First-principles data

| compound | symmetry | system | method | remark | result | observed |
|---|---|---|---|---|---|---|
| Hg₃S₇Zn₄ | I4̄m2 | neutral Hg(Zn) defect (site 2 of 2), supercell of 28 atoms | HSE06 | - | computed widest DOS gap near the Fermi level EF 1.603 eV; computed energy gap between occupied and unoccupied states 1.603 eV | - |
| GaIS | Pmn2₁ | neutral V(S) defect, 36-atom supercell, elemental reference states | LDA | doubtful: it includes the strain energy of another functional's geometry | formation enthalpy 2.89 eV | - |
| CoW(101̄0) slab | P6₃/mmc | film thickness 4.1 Å | HSE06 | - | work function 4.41 eV | - |
| Ge₂Si₅ | C2/m | - | r2SCAN | - | formation energy per atom 0.01 eV/atom | - |
| HfCoSi | Pnma | (001) surface, 7.0 Å film | PBEsol | - | work function 3.82 eV | - |
| theta-CuGa₂ | P4/mmm | - | PET-MAD-S 1.6 (machine-learned potential) | - | formation energy per atom -0.10 eV/atom | - |
| VMoO₅ (vanadyl molybdate) | P4/n | - | LDA | - | DOS within ~0.4 eV of EF 0.320 states/eV per atom; largest on-site spin moment 0.000 μB | ordered moment 0.41 μB (for V, 2 K, neutron powder diffraction) |
| CuGe₂Sc₂(010) slab | C2/m | film thickness 6.0 Å | HSE06 | - | work function 3.89 eV | - |
| La₅TeZn₂ | I4/mcm | neutral V(Zn) defect, supercell of 32 atoms | HSE06 | - | DOS within ~0.4 eV of EF 0.849 states/eV per atom | - |
| C₄NbTa₂V | I4̄m2 | neutral vanadium-on-Ta antisite (site 1 of 2), 32-atom supercell, elemental reference states | PET-OMat-S (machine-learned potential) | - | formation enthalpy 0.45 eV | - |
| Y4HfTiIr2Si4 | I-42m | - | SevenNet-0 (machine-learned potential) | - | formation energy per atom -0.88 eV/atom | - |
| CuNb₄Si | P4/mcc | - | rMS-RPBEl | - | DOS within ~0.4 eV of EF 0.869 states/eV per atom | - |
| Co₄FeZr | F4̄3m | neutral V(Fe) defect, 24-atom supercell, elemental reference states | PBEsol | - | formation enthalpy 2.04 eV | - |
| ThCr2Si2-type As₂Rh₂Sr(101) slab | - | film thickness 19.1 Å | OFR2 | - | computed electronic band gap 0.00 eV | - |
| Al₄Ni₃Pb₄Pd | P4̄3m | - | PET-OMat-S (machine-learned potential) | - | K0 87 GPa | - |
| GeSc₂Te₄ | I4̄m2 | - | vdW-DF3-opt1 | - | volume per atom 28.3 Å³/atom | - |
| Br₃Ca₃P | Pm3̄m | - | vdW-DF2 | - | longitudinal wave speed cL in a polycrystal 4.728 km s⁻¹; isotropic aggregate VS 2.791 km s⁻¹; Debye temperature from elastic constants 294.6 K | - |
| Cu₃Ni₄Ti | I4/mmm | - | PBEsol | - | K0 196 GPa | - |
| Ba₂GaGePt₆ | R3̄m | neutral Ptᵢ defect, 30-atom supercell, elemental reference states | r2SCAN | - | formation enthalpy 1.32 eV | - |
| Co₃GeTi₂(101̄0) slab | P6₃/mmc | film thickness 8.3 Å | HISS | - | work function 4.02 eV | - |
| AsNiZn(001) slab | P4/nmm | film thickness 11.0 Å | HSE06 | - | DOS within ~0.2 eV of EF 0.422 states/eV per atom | - |
| Nb₅Ru₃(110) slab | P4/mmm | film thickness 11.2 Å | PBEsol | - | DOS within ~0.2 eV of EF 1.009 states/eV per atom | - |
| Ba₂GeSn(010) slab | Amm2 | film thickness 5.2 Å | PBEsol | - | DOS within ~0.2 eV of EF 0.443 states/eV per atom | - |
| SrBiAsO5 | P-1 | - | HSE06 | - | computed widest DOS gap near the Fermi level EF 4.593 eV; computed energy gap between occupied and unoccupied states 4.593 eV | - |
| Sc2SbTe | P4/mmm | P substituting for Te, 1 in 8 | PBEsol | - | energy of substitution -0.87 eV | - |
| Cd5S2Se3 | R3m | (11-20) surface, 6.3 Å film | r2SCAN | - | electron affinity (EA) 3.98 eV | - |
| CN₃Nb₂V₂(112̄0) slab | P3m1 | film thickness 7.2 Å | r²SCAN+D3(BJ) | doubtful | net spin moment 0.28 μB/atom | - |
| Al₂As₄BIn(112̄0) slab | R3m | film thickness 7.9 Å | LDA | - | electron affinity (EA) 4.17 eV | - |
| Cu₆MnPt₂(100) slab | C2/m | film thickness 15.8 Å | PBEsol | not the ground state | DOS within ~0.2 eV of EF 0.431 states/eV per atom; degree of spin polarisation around EF -8.43 %; largest on-site spin moment 3.504 μB | - |
| B₃N₆NaPb₃Sr | R3̄m | - | PBEsol | doubtful: the cell and its end members may not have kept one structure | mixing energy relative to NaSr₄B₃N₆ and NaPb₄B₃N₆ in the Im3̄m structure -6.366 meV atom⁻¹ | - |
| Ge₄NP₇ | R3 | - | PBEsol | - | formation energy per atom 0.09 eV/atom | - |
| GaGeY(112̄0) slab | P3m1 | film thickness 10.3 Å | r2SCAN | doubtful: the cell's symmetry or starting geometry may have kept it from a lower structure | DOS within ~0.2 eV of EF 0.362 states/eV per atom | - |